Simulation summary

DFT (r2SCAN) predicts that the (11-20) surface of Y4AgHg2In in R-3m (10.3 Å film) has an average distance from each atom to its closest neighbor of 3.118 angstrom, an extent of the slab's atomic coordinates along the surface normal of 8.495 angstrom and a minimum distance between any two atoms of 2.992 angstrom.
MS2 gives P substituting for S in WSSe in P-3m1 (1 in 8) a calculated largest energy gap near the Fermi level of 0.408 eV and a calculated energy gap between occupied and unoccupied states of 0.000 eV. Experiment gives WSSe (P3m1) an optical gap of 1.84 eV (film, 1 layer, photoluminescence band centre).
DFT-PBEsol gives cubic Ca6N2SbAs in Fm-3m a ΔH_mix relative to Ca3NSb (Pm-3m) and Ca3NAs (Pm-3m) of 4.479 meV per atom.
DFT-PBEsol gives Sr2ScVO6 in I4/m a lattice constant a of 5.525 angstrom, a unit-cell edge length c of 7.908 angstrom, a crystal density of 5.051 g/cm3, an average distance from each atom to its closest neighbor of 2.040 angstrom and a minimum distance between any two atoms of 1.874 angstrom.
DFT (r2SCAN) gives the (1 0 0) face of tetragonal tungsten(VI) oxide in P4/ncc (7.9 Å thick film) a calculated band gap of 2.5 eV. In experiments on bulk WO3 (phase not stated), the band gap is 2.6 eV (direct).
vdW-DF-cx predicts that the (100) surface of BiAs in C2/m (3.6 Å film) (remark: doubtful: it includes the strain energy of another functional's geometry) has a surface formation energy of 0.3 J/m^2.
DFT-PBEsol gives SiGe7 in P-43m a modulus of rigidity (Hill average) of 50.74 GPa, a VRH Young's modulus of 123.0 GPa, an enthalpy of mixing ΔH_mix with respect to pure Fd-3m silicon and Fd-3m germanium of 6.047 meV per atom, a ν_VRH of 0.211, an empirical-model Hv of 7.662 GPa and a speed of sound (longitudinal, polycrystalline) of 5.284 km s⁻¹.
PBE+D3(BJ) predicts that the (11-20) face of hexagonal AlAg in P-6m2 (7.4 Å thick film) (remark: doubtful) has a D(E) averaged from about 0.2 eV below to about 0.2 eV above EF of 0.308 states/eV per atom.
PBE+D3(BJ) predicts that substitutional Br on the S site (next to 3 Ta) in trigonal WTaS2Se2 in P3m1 (1 of 8 replaced) has a lattice constant a of 3.294 angstrom, a unit-cell edge length c of 12.50 angstrom, an average distance from the dopant site to its 3 nearest neighbors of 2.668 angstrom and a lattice volume change on a per-atom basis of 1.544 %.
DFT (LDA) predicts that the (11-20) face of trigonal WTaN2 in P3m1 (9.2 Å thick film) has a work function φ of 4.1 eV.
DFT (LDA) gives the (1 1 0) face of B2 CuPd (10.5 Å thick film) (remark: doubtful) a D(E) averaged from about 0.2 eV below to about 0.2 eV above EF of 0.754 states/eV per atom.
DFT-PBE predicts that In substituting for Al in B2 NiAl in Pm-3m (1 in 16) (remark: doubtful: it includes the strain energy of another functional's geometry) has a ΔE_sub of 1.7 eV.
rVV10 predicts that a 2D form of 3R-molybdenum diselenide in R3m (thickness of 3 layers) (remark: doubtful) has an electron affinity (EA) of 4.2 eV.
r2SCANh predicts that trigonal Al2PAs in P3m1 has a calculated band gap of 2.5 eV.
DFT (LDA) gives a sheet of V2CO2 a D(E) averaged from about 0.4 eV below to about 0.4 eV above EF of 0.705 states/eV per atom, a spin polarisation in the vicinity of the Fermi level of 22.41 % and a largest atomic spin magnetic moment of 0.401 μ_B.
rVV10 predicts that monoclinic Sn2S2SeTe in Cm has an enthalpy of formation of -0.3 eV/atom.